GFN1-xTB (tight binding) gives bronze-phase TiO2 (+3.6% uniaxial strain along [001]) a cell volume per atom of 10.7 Å³ per atom. As measured, unstrained TiO2 (P42/mnm) has a volume of 10.41 Å³/atom (diffraction). DFT (PBE) predicts that body-centered cubic W has a cell volume per atom of 16.1 Å³ per atom. Measurements on it find a volume of 15.85 Å³/atom (diffraction). DFT (LDA) gives PbSnSTe (C2/m, monoclinic) (-0.5% uniaxial strain along [010]) a cell volume per atom of 27.2 Å³ per atom. DFT (PBEsol) predicts that ordered Sn0.25Si0.25Ge0.5O2 (P-1, triclinic) (+0.5% biaxial strain in the (001) plane) has a cell volume per atom of 10.0 Å³ per atom. DFT (PBE) gives CdNaO2 (P4/mmm, tetragonal) a cell volume per atom of 12.7 Å³ per atom. WC gives TlCdI3 (Cmcm, orthorhombic) a cell volume per atom of 35.6 Å³ per atom. DFT (PBE) gives ZrGe3O8 (C222, orthorhombic) (-3% biaxial strain in the (100) plane) a cell volume per atom of 11.8 Å³ per atom. DFT (PBE) gives AgBiPCl (Pm, monoclinic) (at 1.5 GPa) a cell volume per atom of 22.9 Å³ per atom. PET-OMat-S (machine-learned potential) predicts that Pt3RuSiGe3 (Pm) has a cell volume per atom of 16.0 Å³ per atom. DFT (PBEsol) predicts that LaTaO4 (P-4m2, tetragonal) has a cell volume per atom of 12.3 Å³ per atom. When LaTaO4 (Cmc21) is measured, the volume is 13.61 Å³/atom (diffraction). DFT (PBE) gives wurtzite AlN (+1.5% biaxial strain in the (0001) plane) a cell volume per atom of 10.9 Å³ per atom. Experiment gives unstrained AlN (P63mc) a volume of 10.43 Å³/atom (diffraction). MACE-MPA-0 (machine-learned potential) gives B-type Sc2O3 a cell volume per atom of 11.4 Å³ per atom. In the lab, Sc2O3 (Ia-3) shows a volume of 11.89 Å³/atom (296 K, diffraction).